Computed values

Q: What does TM give for a 2D sheet of NbOBr2 in P-1, triclinic (1 layer)?
A: The electron effective mass is 0.66 m₀.

Q: What does HSE06 give for substitutional bismuth on the iron site (BiFe) in Cs3FeBr5 in I4/mcm, tetragonal (1 in 4) (remark: doubtful)?
A: The calculated maximum gap around the Fermi energy is 1.730 eV.

Q: What does r2SCAN give for bct Sn in I4/mmm, tetragonal?
A: The volume is 27.2 Å3/atom.
Experiment gives Sn (I4/mmm) a volume of 29.51 Å³/atom (diffraction).

Q: What does r2SCAN give for a (100)-oriented BaAg2SnS2Se2 surface in C2, monoclinic (12.3 Å film)?
A: The conduction band minimum below the vacuum level is 3.90 eV.